Computed values

r2SCAN predicts that intermetallic Mg2PtAl (#194) has a formation energy per atom of -0.8 eV per atom.

r2SCAN, with a core hole gives InSiHSe4 (P2) (element: Se) a mean Se 3d5/2 core-level binding energy from core-hole calculations of 53.98 eV and a range of Se 3d5/2 core-level binding energies across sites of 2.54 eV.

r2SCAN gives Tl2ZnSe2S2 (#5) an electron band mass of 0.11 m₀.

r2SCAN predicts that B2C2O7 (#155) has a net magnetization of 0.0 μB/atom.

r2SCAN gives intermetallic MgHfZr (#129) a formation energy per atom of 0.0 eV per atom.

HSE06 predicts that HfMo2O8 (P-3m1) has a calculated band-gap energy of 4.8 eV.

r2SCAN, of the electrons alone, at long wavelengths gives TeO2 (P21/c) a birefringence of 0.341 and a refraction index of 2.189. As measured, TeO2 (phase not stated) has a refractive index of 2.35 (visible). As measured, TeO2 (tellurite, Pbca) has a size of the birefringence of 0.35 (single crystal, at 671 nm).

PBEsol predicts that intermetallic CaZn (#63) (wavelength: 555, thickness: 10) has a yellowness (b*) of 10, a chroma C* of 10, a solar absorption efficiency of a flat surface of 26 %, a visible light transmission (VLT) at 10 nm film thickness of 49 %, a bandwidth of hyperbolic dispersion of 0.00 eV and a variation of reflectance R with polarisation at 555 nm of 15 points.

a learned potential, quasi-harmonic to first order, on a structure that the potential relaxed and DFT didn't predicts that the lutetium nickel carbide LuNiC2 (#38) has a MLIP-predicted c-axis CTE at 300 K of 7.6 ppm/K.

r2SCAN+rVV10 predicts that RaZnAsF (P4/nmm) has a net magnetization of 0.0 μB/atom.

PBEsol predicts that intermetallic LiMgRh3Zn (#174) has a phonon-limited resistivity along the most conductive direction at 300 K of 13.76 μΩ cm, a maximum-to-minimum directional resistivity ratio of 1.12, an electron-phonon resistivity at 77 K in the Ziman approximation of 2.39 μΩ cm, a temperature coefficient of resistivity (TCR) due to electron-phonon scattering at 300 K of 0.36 % per K, a Drude scattering time τ at 300 K of 20.5 fs and a plasma frequency (PBEsol) of 4.02 eV.

r2SCAN+rVV10 gives Na4SnS4 (P-421c) a static dielectric constant ε_0 of 8.

r2SCAN+D4 predicts that HAsO2 (P21/c) has a mean atomic volume of 12 Å3/atom.

r2SCAN predicts that the technetium iron phosphide Tc2FeP4 (#12) has a formation energy per atom of -0.5 eV per atom.

r2SCAN, from the optical spectrum gives intermetallic LiPt2Zn (#225) an ω_p,intra of 6.94 eV.

r2SCAN+rVV10 predicts that the potassium iron selenide KFeSe2 (#15) has a formation energy per atom of -0.9 eV per atom.

r2SCAN+D4 predicts that beta-HfNCl (remark: or more) has an electron effective mass in the heaviest direction of 50 m₀.

r2SCAN predicts that the rhenium iron boride ReFeB (#62) has a mean atomic volume of 10 Å3/atom.

HSE06 predicts that monoclinic NaSbS2 has a calculated smallest direct band-gap energy E_g,dir of 1.28 eV. As measured, NaSbS2 (alloy, Fm-3m) has a smallest direct gap of 2.0 eV (film, optical absorption).

r2SCAN+rVV10 predicts that TlGeI2Br (Pc) has a mass density of 5.44 g/cm^3, an energy above the convex hull of competing phases of 37 meV per atom and a cohesive energy per atom of 2.69 eV per atom.

r2SCAN gives the iron scandium telluride FeSc2Te2 (#122) (without spin polarization) a mass density of 6.15 g/cm^3, a cohesive energy per atom of 4.24 eV per atom and a density of states at the Fermi level of 0.095 per eV per atom.

r2SCAN+rVV10 gives TiBCl (#164) a mean atomic volume of 13 Å3/atom.

r2SCAN+rVV10 predicts that tetragonal Ba2YCu3O6 (P4/mmm) has a formation energy per atom of -2.2 eV per atom.

HSE06 predicts that PtGeAs (#14) has a net magnetization of 0.0 μB/atom.